Simulation summary

r2SCAN meta-GGA predicts that scheelite-type yttrium orthovanadate (remark: without LO-TO splitting) has a highest zone-center phonon of 847 cm-1. When YVO4 (I41/a) is measured, the highest zone-centre phonon is 829.4 cm⁻¹ (Raman scattering). DD-RSH-CAM gives rhombohedral SrSn3S4 (space group R-3m) a calculated smallest direct gap of 0.492 eV. GGA-PBEsol gives Pt6SnSb (space group Fm-3m) a volume of 16.2 Å³/atom. r2SCAN meta-GGA gives hexagonal potassium lanthanum sulfide (space group P63/mmc) a volume of 29.3 Å³/atom. Experiment gives KLaS2 (R-3m) a volume of 28.79 Å³/atom (300 K, diffraction). r2SCAN meta-GGA gives tetragonal MgInAlTe4 (space group I-4) (+2% uniaxial deformation along [100], cell otherwise fixed) a mean distance to the nearest neighbour of 2.696 Å, a shortest distance from Te to its first shell of neighbours of 2.642 Å and a longest distance from Te to its first shell of neighbours of 2.832 Å. PET-OMAD-S (machine-learned potential) predicts that SrPdH4 (space group Immm) (+1.5% shear strain between [001] and [100]) has a lowest optical phonon at the zone centre (negative if imaginary) of 117.6 cm⁻¹. PBEsol+D3(BJ) predicts that cubic magnesium silicide (space group Fm-3m) (under biaxial strain of +3% in the (110) plane, other dimensions fixed) (remark: without LO-TO splitting) has a highest zone-center phonon of 285 cm-1. In the lab, unstrained Mg2Si (Fm-3m) shows a highest zone-centre phonon of 267 cm⁻¹ (at 300 K). HLE17 gives orthorhombic Ga2SeTe2 (space group Imm2) (under biaxial strain of +3% in the (001) plane, other dimensions fixed) a calculated smallest direct gap of 1.258 eV. Measurements on unstrained Ga2SeTe2 (defect zincblende with ordered vacancy planes, F-43m) find a band gap of 1.22 eV (optical transmission and reflectance). GGA-PBEsol gives hexagonal V2W3N5 (space group P-6m2) an elastic constant C33 of 838.4 GPa, an elastic constant C44 of 194.4 GPa, a Poisson's ratio (Hill average) of 0.242, a longitudinal speed of sound in a polycrystal of 7.395 km/s, a transverse speed of sound in a polycrystal of 4.312 km/s and an elastic Debye temperature of 674.2 K. PET-OMat-S (machine-learned potential) predicts that α-WSnO4 ((001) plane strained biaxially by +0.5%) has a volume of 14.4 Å³/atom. Experimentally, unstrained WSnO4 (Pnna) has a volume of 13.65 Å³/atom (diffraction). MACE-MPA-0 (machine-learned potential) gives Mg3Zn4O7 (space group R3m) a shear modulus (Hill average) of 44.96 GPa, a Young's modulus (Hill average) of 120.3 GPa, an elastic constant C11 of 203.1 GPa, an elastic constant C12 of 92.92 GPa, an elastic constant C13 of 76.42 GPa and an elastic constant C33 of 215.8 GPa. r2SCAN meta-GGA gives TiRhAl4 (space group Cmmm) a density of 3.903 g/cm³, a mean distance to the nearest neighbour of 2.606 Å, a lattice constant a of 5.533 Å, a lattice constant b of 9.054 Å, a lattice constant c of 4.394 Å and a mean distance from the Rh site to its 10 nearest neighbours of 2.642 Å.